DFT results

compound & space group & system & expt. & functional & result \\
\hline
O$_8$W$_2$Zr & No. 15 & temperature: 300 & O8W2Zr (P213): thermal conductivity = 0.8 W/(m K) (298 K) & r2SCAN+rVV10 & c-axis lattice thermal conductivity at 300 K from the Boltzmann transport equation with r2SCAN 10.24 W m-1 K-1 \\
Nb$_3$O$_8$Rb & No. 11 & temperature: 300 & - & r²SCAN & c-axis lattice thermal conductivity at 300 K from the Boltzmann transport equation with r2SCAN 1.78 W m-1 K-1 \\
phenakite (Be$_2$O$_4$Si) & - & temperature: 300 & - & r²SCAN & c-axis lattice thermal conductivity at 300 K from the Boltzmann transport equation with r2SCAN 85.17 W m-1 K-1; κ$_{lat}$/α$_{linear}$ (r2SCAN, 300 K) 20.45 MW/m \\
CdIn4P4S & R3m & temperature: 300 & - & r²SCAN & c-axis lattice thermal conductivity at 300 K from the Boltzmann transport equation with r2SCAN 16.65 W m-1 K-1 \\
half-Heusler PtSbY & - & temperature: 300 & - & r²SCAN & c-axis lattice thermal conductivity at 300 K from the Boltzmann transport equation with r2SCAN 4.18 W m-1 K-1 \\
O$_4$SbSc & No. 14 & temperature: 300 & - & r²SCAN & c-axis lattice thermal conductivity at 300 K from the Boltzmann transport equation with r2SCAN 23.94 W m-1 K-1 \\
C$_6$Cs$_3$K$_3$Pd$_2$Pt & No. 8 & temperature: 300 & - & r²SCAN & c-axis lattice thermal conductivity at 300 K from the Boltzmann transport equation with r2SCAN 4.86 W m-1 K-1 \\
MgSb2O6 & P42/mnm & temperature: 300 & - & r²SCAN & c-axis lattice thermal conductivity at 300 K from the Boltzmann transport equation with r2SCAN 32.92 W m-1 K-1 \\
ordered PtSe$_{1.5}$S$_{0.5}$ & No. 164 & temperature: 300 & - & r2SCAN+rVV10 & c-axis lattice thermal conductivity at 300 K from the Boltzmann transport equation with r2SCAN 0.97 W m-1 K-1 \\
CsBaP & Pnma & temperature: 300 & - & r2SCAN+rVV10 & c-axis lattice thermal conductivity at 300 K from the Boltzmann transport equation with r2SCAN 1.21 W m-1 K-1 \\
NiO$_8$Pd$_3$ & No. 212 & temperature: 300 & - & r²SCAN & c-axis lattice thermal conductivity at 300 K from the Boltzmann transport equation with r2SCAN 54.43 W m-1 K-1; relative increase in r²SCAN κ$_{lat}$ at T = 300 K on removing phonon-isotope scattering 10.1 % \\
AsPtSb & No. 29 & temperature: 300 & - & r²SCAN & c-axis lattice thermal conductivity at 300 K from the Boltzmann transport equation with r2SCAN 17.86 W m-1 K-1 \\
wurtzite AlN & No. 186 & temperature: 300, grain: 20 & thermal conductivity = 285 W/(m K) (295 K) & r2SCAN+rVV10 & c-axis lattice thermal conductivity at 300 K from the Boltzmann transport equation with r2SCAN 320.52 W m-1 K-1 \\
Li2O & Fm-3m & temperature: 300 & - & r²SCAN & c-axis lattice thermal conductivity at 300 K from the Boltzmann transport equation with r2SCAN 22.39 W m-1 K-1 \\
LiNbO3-type O$_3$TiZn & - & temperature: 300 & - & r²SCAN & c-axis lattice thermal conductivity at 300 K from the Boltzmann transport equation with r2SCAN 5.68 W m-1 K-1 \\
AsSb$_9$SiZn$_{11}$ & No. 1 & temperature: 300 & - & r²SCAN & c-axis lattice thermal conductivity at 300 K from the Boltzmann transport equation with r2SCAN 1.47 W m-1 K-1 \\